DFT results

Crystal  Space group  Case  Functional  Remark  Result  expt.
Ni3Sn2Sb2  C2/m  -  PBEsol  -  cell length a 12.10 Å; unit-cell parameter b 4.022 Å; lattice constant c 5.301 Å; D_calc 8.772 g cm⁻³; mean NN distance 2.575 Å; conventional unit-cell parameter β 105.4 degrees  -
yttrium orthoniobate  P2/c  Lu-on-Y substitution (Lu_Y), 1 in 4  PBEsol  -  cell length a 5.070 Å; unit-cell parameter b 5.367 Å; lattice constant c 5.260 Å; average of the 8 shortest interatomic distances from the doping site 2.304 Å; per-atom volume change ΔV/V_0 -1.246 %  -
NbFeSb  F-43m  -  r²SCAN  -  cell length a 5.923 Å; D_calc 8.647 g cm⁻³; mean NN distance 2.565 Å; shortest interatomic distance 2.565 Å  a = 5.949 Å (polycrystal, 95.1% dense, X-ray diffraction)
Mg2GeSiN4  Pc  Ga-on-Si substitution (Ga_Si), 1 in 4  PBEsol  -  cell length a 5.107 Å; unit-cell parameter b 5.439 Å; lattice constant c 8.327 Å; average of the 4 shortest interatomic distances from the doping site 1.920 Å; per-atom volume change ΔV/V_0 1.897 %  -
ScGaN2  R-3m  -  PBEsol  -  cell length a 3.106 Å; lattice constant c 14.75 Å  -
CuGaAsBr  R3m  -  PBE  -  cell length a 4.064 Å; lattice constant c 20.41 Å; D_calc 4.916 g cm⁻³; mean NN distance 2.425 Å; shortest interatomic distance 2.331 Å  -
GeSb2SeTe3  -  Cl substituting for Se in a sheet, 1 in 4  PBEsol  -  cell length a 4.195 Å; vertical distance between the top and bottom atoms 10.71 Å; average of the 3 shortest interatomic distances from the doping site 2.911 Å; per-atom area change ΔA/A_0 3.116 %  -
Zr2Ti2VN5  Immm  -  PBE  not the ground state  cell length a 3.100 Å; unit-cell parameter b 4.412 Å; lattice constant c 15.53 Å; D_calc 6.243 g cm⁻³; mean NN distance 2.167 Å; shortest interatomic distance 2.117 Å  -
TaNbP2  Pmm2  -  PBE  -  cell length a 3.337 Å; unit-cell parameter b 3.344 Å; lattice constant c 22.87 Å  -
Sc2Al  P63/mmc  -  PBEsol  -  cell length a 4.849 Å; lattice constant c 6.085 Å; D_calc 3.133 g cm⁻³; mean NN distance 2.881 Å; shortest interatomic distance 2.800 Å  a = 4.888, c = 6.166 Å (Ni2In type, powder, X-ray diffraction)
LaY3P4  I4/mmm  -  PBE  -  cell length a 5.777 Å; lattice constant c 11.52 Å  -
B2PN  P-4m2  S-on-P substitution (S_P), 12.5% S  PBE  -  cell length a 2.920 Å; lattice constant c 4.110 Å; average of the 4 shortest interatomic distances from the doping site 1.917 Å; per-atom volume change ΔV/V_0 -0.167 %  -
NbWSSe3  P3m1  Bi-on-Se substitution (Bi_Se) (site 2 of 3), 16.7% Bi  r2SCAN+D3(BJ)  -  cell length a 3.338 Å; lattice constant c 13.04 Å; average of the 3 shortest interatomic distances from the doping site 2.992 Å; per-atom volume change ΔV/V_0 1.869 %  -
rock-salt rubidium fluoride  -  -  PBEsol  -  cell length a 5.609 Å; D_calc 3.931 g cm⁻³; mean NN distance 2.805 Å; average distance from Rb to its 6 nearest neighbors 2.805 Å  a = 5.64 Å (cF8), density = 3.74 g/cm³ (rock-salt)
Zr3TiSe8  Pmm2  -  PBE+D3(BJ)  -  cell length a 3.681 Å; unit-cell parameter b 10.60 Å; lattice constant c 7.633 Å; D_calc 5.314 g cm⁻³; mean NN distance 2.560 Å; mean layer spacing 7.633 Å  -
germanium  P63/mmc  -  PBEsol  -  cell length a 2.949 Å; lattice constant c 9.803 Å; D_calc 6.533 g cm⁻³; mean NN distance 2.949 Å; shortest interatomic distance 2.949 Å  Ge (diamond, Fd-3m): density = 5.32 g/cm³ (298 K)